Crystal & Symmetry & Case & Functional & Remark & Result & experiment \\
\hline
MoNbS$_3$Se & P3m1 & - & rev-vdW-DF2 & doubtful: it includes the strain energy of another functional's geometry & E$_f$ -0.99 eV/atom & - \\
ZnGa2S4 & Ama2 & - & r²SCAN & doubtful: it includes the strain energy of another functional's geometry & relative energy vs. I$\bar{4}$ ordering 20.09 meV per atom & - \\
GaSe (gallium(II) selenide) & - & nanosheet & HSE06@PBE & - & calculated minimum direct energy gap 3.104 eV & - \\
Sr2TiRuO6 & P4/mmm & +1.2% biaxial strain in the (100) plane & PET-OMat-S (machine-learned potential) & - & cell volume per atom 12.5 A^3/atom & - \\
Pt2AgIn & P4/mmm & - & GGA-PBEsol & - & lowest zone-centre optic mode frequency (negative when imaginary) 95.39 1/cm & - \\
LiLa2Ni2 & P4/mbm & - & GGA-PBE & - & highest spin moment of any atom 0.000 Bohr magnetons & - \\
NiMn & P4/mmm & lattice fixed to that of MnPd & GGA-PBE & - & average nearest-neighbor distance ⟨d$_{NN}$⟩ 2.717 Å; average Ni-site bond length (12 nearest neighbors) 2.759 Å & - \\
Pb$_7$Sn & Pmm2 & at 2 GPa & r²SCAN & - & electronic density of states near the Fermi level (within about 0.2 eV) 0.189 states/eV per atom & - \\
perovskite potassium magnesium hydride & - & - & GGA-PBEsol & - & cell volume per atom 12.5 A^3/atom & volume = 13.04 Å³/atom (diffraction) \\
Mo$_2$STe$_3$ & P$\bar{3}$m1 & biaxially strained by -2.25% in the (0001) plane & rev-vdW-DF2 & - & a 3.362 Å; c-axis length 27.59 Å; ρ$_{calc}$ 7.461 g/cm3; average nearest-neighbor distance ⟨d$_{NN}$⟩ 2.620 Å; distance from molybdenum to the closest atom in its first coordination shell 2.439 Å; first-shell Mo bond distance (max.) 2.721 Å & - \\
SnTiSi$_2$O$_8$ & Immm & - & GGA-PBEsol & - & ρ$_{calc}$ 5.089 g/cm3; average nearest-neighbor distance ⟨d$_{NN}$⟩ 1.833 Å; a 5.723 Å; cell parameter along the b axis 6.280 Å; c-axis length 6.368 Å; average Ti-site bond length (6 nearest neighbors) 1.953 Å & - \\
Sn$_6$Cu$_5$Co & P$\bar{3}$m1 & - & PET-OMat-S (machine-learned potential) & - & lowest zone-centre optic mode frequency (negative when imaginary) 46.38 1/cm & - \\